- WSTe (P-6m2): PET-MAD-S 1.6+D3(BJ) (machine-learned potential) mean atomic volume 21 Å³ per atom
- LiH (Fm-3m), under uniaxial strain of +3% in the [110] direction: PBE mean atomic volume 8 Å³ per atom; vs measured: unstrained LiH (Fm-3m): volume 8.45 Å³/atom (diffraction)
- In2Ga2N3As (Pmm2), (100) plane strained biaxially by +0.5%: MACE-MPA-0 (machine-learned potential) mean atomic volume 16 Å³ per atom
- Ge5C (P3m1): LDA mean atomic volume 19 Å³ per atom
- fcc Ca (Fm-3m): PBE mean atomic volume 42 Å³ per atom; vs measured: volume 43.63 Å³/atom (299 K, diffraction)
- RuCo3Si4 (R3), under uniaxial strain of +1% in the [1-100] direction: PBEsol mean atomic volume 11 Å³ per atom
- ordered GaSe0.5S0.5 (P3m1), P3m1 chemical order, 33% hetero-pairs: PBE+D3(BJ) mean atomic volume 23 Å³ per atom
- Sn2Ge2SeTe3 (Cm), +0.8% uniaxial strain along [001]: PET-OMat-S (machine-learned potential) mean atomic volume 30 Å³ per atom
- Pt2IrNiSi4 (Pm), under uniaxial strain of +1.5% in the [001] direction: PET-MAD-S 1.6 (machine-learned potential) mean atomic volume 14 Å³ per atom
- GaBSb2 (P3m1): PBE mean atomic volume 24 Å³ per atom
- B1 ZnO: PET-OMat-S (machine-learned potential) mean atomic volume 10 Å³ per atom; vs measured: ZnO (P63mc): volume 11.90 Å³/atom (293 K, diffraction)
- PtIr2CoSi4 (Pm): PBEsol mean atomic volume 14 Å³ per atom
- Mn2Fe3Ni3 (Pmm2): PBEsol (remark: doubtful) mean atomic volume 11 Å³ per atom
- Tb3Ni3As4 (I-43d): PBE mean atomic volume 19 Å³ per atom
- RuCu (P-6m2): r2SCAN mean atomic volume 13 Å³ per atom
- La3Ni13C2 (P6/mmm): PBE mean atomic volume 13 Å³ per atom